| Formula | Space group | System | Method | Result | experiment |
|---|---|---|---|---|---|
| cinnabar (mercury sulfide) | P3_221 | - | TM | calculated smallest direct gap 1.582 eV | band gap = 2.0 eV |
| tetragonal AgAu2PS4 | I-42m | - | r²SCAN | calculated smallest direct gap 0.626 eV | - |
| monoclinic barium tungstate | P2_1/m | - | TASK | calculated smallest direct gap 3.308 eV | - |
| rhombohedral Y2Sc2AlN5 | R3m | +2% uniaxial strain along [1-100], other dimensions held | GW (G0W0 from r2SCAN) | calculated smallest direct gap 1.809 eV | - |
| CdHg2Zn2S5 | R3m | - | B1WC | calculated smallest direct gap 1.201 eV | - |
| AcSBr | P4/nmm | -2.4% uniaxial strain along [001] | r2SCANh | calculated smallest direct gap 4.432 eV; energy relative to the unstrained cell 4.809 meV/atom; uniaxial stress, positive in tension -1.955 GPa | - |
| MgZnTe2 | P-4m2 | +1.5% biaxial strain in the (100) plane | PBEsol | calculated smallest direct gap 1.368 eV | - |
| orthorhombic BaSrAl4S4Se4 | C222 | at 2 GPa | HSE06 | calculated smallest direct gap 4.427 eV | - |
| NaLi2SeCl | I4mm | - | vdW-DF2 | calculated smallest direct gap 2.304 eV | - |
| tetragonal Hg2GeTe4 | I-4 | - | DSH | calculated smallest direct gap 0.907 eV | band gap = 0.4 eV (polycrystal, Goldsmid-Sharp estimate from the measured Seebeck maximum) |
| monoclinic Ra2SrCaBr8 | C2/m | - | MS-PBEl | calculated smallest direct gap 4.962 eV | - |
| trigonal RbKPtF6 | P312 | - | PBEsol | calculated smallest direct gap 2.789 eV | - |
| cubic lithium zinc arsenide | F-43m | on the lattice of LiZnP | PBEsol0 | calculated smallest direct gap 2.676 eV | unstrained LiZnAs (F-43m): band gap = 1.51 eV |
| c-hafnium(IV) nitride | - | +3% uniaxial strain along [110], other dimensions held | HISS | calculated smallest direct gap 2.438 eV; energy relative to the unstrained cell 9.536 meV/atom; uniaxial stress, positive in tension 8.107 GPa | unstrained Hf3N4 (I-43d): band gap = 2.05 eV (soft X-ray absorption and emission spectroscopy) |
| orthorhombic ordered Mg0.4Cd0.6S | Imm2 | +1% biaxial strain in the (100) plane | HISS | calculated smallest direct gap 3.139 eV | - |
| scheelite-type HfSiO4 | I41/a | +2.4% biaxial strain in the (110) plane | LDA | calculated smallest direct gap 4.841 eV | - |